First-principles data

Compound & Symmetry & System & Functional & Remark & Result & lab value \\
\hline
L12 Fe3Pt & - & -2.4% equibiaxial strain in (001) & MACE-MPA-0 (machine-learned potential) & - & average volume per atom 12.9 A^3/atom & unstrained Fe3Pt (Pm-3m): volume = 12.97 Å³/atom (diffraction) \\
molybdenum rhenium sulfide (MoReS4) & - & 2D form, uniaxial strain of +1% parallel to the shortest primitive vector & r2SCAN & without LO-TO splitting & highest phonon wavenumber at q = 0 (without LO–TO splitting) 425 cm^-1 & - \\
antifluorite Mg2Pb & - & - & r2SCAN+D3(BJ) & - & calculated min. direct gap 0.778 eV & - \\
MoO6Te & P4/mmm & - & PBEsol & doubtful & length of lattice vector c 7.571 Å; average distance from the Te site to its 6 nearest neighbors 1.897 Å & - \\
SSeZn2 & R3m & uniaxial [1-100] strain of +2.25%, laterally clamped & PET-OMAD-S+D3(BJ) (machine-learned potential) & - & E_strain 3.961 meV/atom; uniaxial stress σ (positive in tension) 2.736 GPa & - \\
Al5As4P & I-4 & (001)-plane biaxial strain: -4.5%, cell clamped out of plane & PET-OMat-S+D3(BJ) (machine-learned potential) & - & frequency of the lowest Γ-point optical mode (negative values denote imaginary frequencies) 98.63 cm^-1 & - \\
cobalt nickel titanium oxide (CoNiTi2O6) & R3 & ε_[0001] = +3.6%, uniaxial & r2SCAN & not the ground state & lattice parameter a 5.000 Å; length of lattice vector c 14.27 Å; mass density 4.989 g/cm^3; ⟨dNN⟩ 1.903 Å; minimum distance from O to its nearest neighbors 1.863 Å; longest O–neighbour distance in the first coordination sphere 2.177 Å & - \\
intermetallic Ru3Ir & Pmm2 & +1.5% equibiaxial strain in (010) & LDA (VWN) & - & N(E) within ~0.2 eV of EF 0.828 states/eV per atom; average Fermi velocity 5.686 10⁵ m/s & - \\
lanthanum scandium aluminum oxide (La2ScAlO6) & P4/mmm & - & rev-vdW-DF2 & - & calculated min. direct gap 2.963 eV & - \\
delafossite CuAlO2 & R-3m & - & r2SCAN & - & mass density 5.137 g/cm^3; ⟨dNN⟩ 1.875 Å; lattice parameter a 2.843 Å; length of lattice vector c 16.97 Å; shortest Cu–X distance (X any atom) 1.866 Å & density = 5.104 g/cm³ (rhombohedral, X-ray), a = 2.852, c = 16.83 Å (delafossite, powder X-ray diffraction) \\
silver bismuth niobium oxide (AgBiNb2O6) & Pmm2 & - & LAK & doubtful & reciprocal of the direction-averaged inverse hole effective mass 0.858 mₑ & - \\
intermetallic NiCu & P-6m2 & lattice parameters set to NiPt values & r2SCAN & doubtful & magnetic moment per atom 0.24 μ_B/atom & - \\
cubic O3Re & - & ε_[001] = +1%, uniaxial & r2SCAN & - & frequency of the lowest Γ-point optical mode (negative values denote imaginary frequencies) 315.6 cm^-1 & - \\
potassium lithium manganese oxide (KLiMn3O6) & C2 & - & LDA & doubtful: the run may have ended in a false, metastable or unconverged electronic or spin state & magnetic moment per atom 0.45 μ_B/atom & - \\
Bi3SbTe6 & - & 2D form, ε_biax = +3.2% in plane & PBEsol & - & CBM effective mass 0.08 mₑ & - \\
MoSe2Te2W & P2_1/m & (001)-plane biaxial strain: +1.6%, cell clamped out of plane & PBE+D3(BJ) & - & ⟨dNN⟩ 2.634 Å; minimum distance from Se to its nearest neighbors 2.523 Å; longest Se–neighbour distance in the first coordination sphere 2.697 Å & - \\